Calculated properties

Compound & Symmetry & Case & measured & Functional & Remark & Result \\
\hline
rutile SnO₂ & No. 136 & - & highest zone-centre phonon = 779.2 cm⁻¹ (rutile, powder, Raman) & GGA-PBE & without LO-TO splitting & maximum zone-center phonon frequency (no LO-TO splitting) 711 1/cm \\
ordered MnSe₀.₇₅Te₀.₂₅ & No. 25 & -1.2% [100] uniaxial strain & - & optB88-vdW+U & - & largest atomic spin magnetic moment 4.428 Bohr magnetons \\
TaSiC2 & Pmm2 & - & - & GGA-PBE & - & electronic DOS in a window of about ±0.2 eV centered on the Fermi energy 0.351 states/eV per atom \\
YScO₃ & No. 156 & - & - & GGA-PBEsol & doubtful: it includes the strain energy of another functional's geometry & formation energy from the elements -3.6 eV atom⁻¹ \\
K2SeBr6 & Fm-3m & - & - & PET-OMAD-S (machine-learned potential) & - & longitudinal sound velocity vl (polycrystalline) 2.476 km s⁻¹; polycrystalline transverse sound velocity 1.343 km s⁻¹; elastic Debye temperature θD 142.3 K \\
NbS₂ & - & 2D form, same cell size and shape as NbSe₂ & - & revPBE & - & electronic DOS in a window of about ±0.2 eV centered on the Fermi energy 1.039 states/eV per atom \\
Pb₃Si₃P₈ & No. 174 & - & - & GGA-PBEsol & - & formation energy from the elements 0.3 eV atom⁻¹ \\
ZrSiN₂O & No. 9 & same cell size and shape as GeSiN₂O & - & r²SCAN & - & average nearest-neighbor distance ⟨dNN⟩ 1.700 Å; avg. NN distance at the Zr site (4 neighbors) 2.052 Å \\
ordered Hf₀.₅Zr₀.₅S₂ & No. 115 & - & - & HSE & - & calculated lowest direct band-gap energy E_dir 1.681 eV \\
VSn₂ & No. 180 & - & - & optB86b-vdW & - & magnetic moment per atom 0.2 Bohr magnetons per atom \\
anatase (TiO₂) & - & +1.2% [001] uniaxial strain & unstrained TiO2 (anatase, I41/amd): highest zone-centre phonon = 639 cm⁻¹ (powder, Raman) & GGA-PBEsol & without LO-TO splitting & maximum zone-center phonon frequency (no LO-TO splitting) 625 1/cm \\
L12 Ni₃Al & - & - & ordered moment = 0.075 μB (cubic Cu3Au type (L1_2), for Ni, magnetisation) & GGA-PBE & - & electronic DOS in a window of about ±0.2 eV centered on the Fermi energy 1.004 states/eV per atom; avg. Fermi velocity vF 2.243 10⁵ m/s; spin polarization near the Fermi level -24.14 %; largest atomic spin magnetic moment 0.170 Bohr magnetons \\
Si₁₅C & No. 38 & same cell size and shape as Ge₁₅C & - & GGA-PBEsol & doubtful: the gap is so narrow that the bands may be crossed or inverted & calculated band gap 0.0 eV \\
B20 NiSi & - & +4.5% [110] uniaxial strain & unstrained NiSi (B31 (MnP type), Pnma): density = 5.86 g/cm³ & GGA-PBE & - & calculated density 6.193 g/cm3; average nearest-neighbor distance ⟨dNN⟩ 2.349 Å; shortest Si–neighbor distance in the first coordination shell 2.335 Å; distance from silicon to the furthest atom in its first coordination sphere 2.513 Å; ⟨ε⊥⟩ -1.729 % \\
PdZnPb₈ & No. 21 & +0.8% (010) biaxial strain & - & GGA-PBEsol & - & cell volume per atom 28 Å3/atom \\
SiC & No. 156 & - & SiC (4-layer polytype, P63mc): density = 3.21 g/cm³ (ceramic, sintered, mixed 4H/6H, powder with 0.6 wt% O) & GGA-PBE & - & lattice constant a 3.099 Å; lattice constant c 12.68 Å; calculated density 3.156 g/cm3; average nearest-neighbor distance ⟨dNN⟩ 1.898 Å; smallest separation between any silicon atom and another atom 1.897 Å \\
W₂TiVO₈ & No. 47 & - & - & GGA-PBE & doubtful & formation energy from the elements -2.2 eV atom⁻¹ \\
ordered W₀.₅Mo₀.₅S₂ & No. 51 & at 2 gigapascals & - & r²SCAN+rVV10 & - & cell volume per atom 17 Å3/atom \\
1T-FeI₂ & - & +2% [112̄0] uniaxial strain & unstrained FeI2 (P-3m1): ordered moment = 3.7 μB (for Fe) & r²SCAN+rVV10 & - & electronic DOS in a window of about ±0.4 eV centered on the Fermi energy 0.764 states/eV per atom; largest atomic spin magnetic moment 3.510 Bohr magnetons; E_strained − E_unstrained 2.050 meV/atom; σ_uniaxial (tensile > 0) 1.052 GPa \\
TaNb₂CN₂ & No. 44 & +1% (010) biaxial strain & - & PET-OMat-S (machine-learned potential) & - & E_strained − E_unstrained 4.584 meV/atom; mean in-plane normal stress in the tension-positive convention 5.897 GPa \\
Nb₃W₄Mo & No. 35 & -1% (001) biaxial strain & - & LAK & - & electronic DOS in a window of about ±0.2 eV centered on the Fermi energy 0.583 states/eV per atom \\
IrPtO₄ & No. 47 & - & - & GGA-PBE & - & cell volume per atom 11 Å3/atom \\
Y₂GaAlN₄ & No. 65 & - & - & TPSS & doubtful: it includes the strain energy of another functional's geometry & configurational energy (P2/m ordering taken as zero) 109.1 meV/atom \\
ferroelectric LiTaO3 & R3c & +0.75% biaxial strain in the (0001) plane & unstrained LiTaO3 (R3c): volume = 10.56 Å³/atom (diffraction) & GGA-PBEsol & - & cell volume per atom 11 Å3/atom \\